K2WAgBr6 (Fm-3m) by PBEsol => density 4.778 g/cm³, mean distance to the nearest neighbour 2.801 Å, lattice constant a 10.57 Å, mean distance from the W site to its 6 nearest neighbours 2.542 Å
Hf2TiVN4 (P4mm) by LDA => calculated band gap 0.0 eV
lead tetrafluoride (I4/mmm), at 8 gigapascals by PBE+D3(BJ) => change in volume -16.61 %
silver tetraiodomercurate(II) (I-4) by HSE06@PBE => calculated smallest direct gap 2.167 eV [measured: Ag2HgI4 (I-4): band gap 2.45 eV (nanostructure, diffuse reflectance)]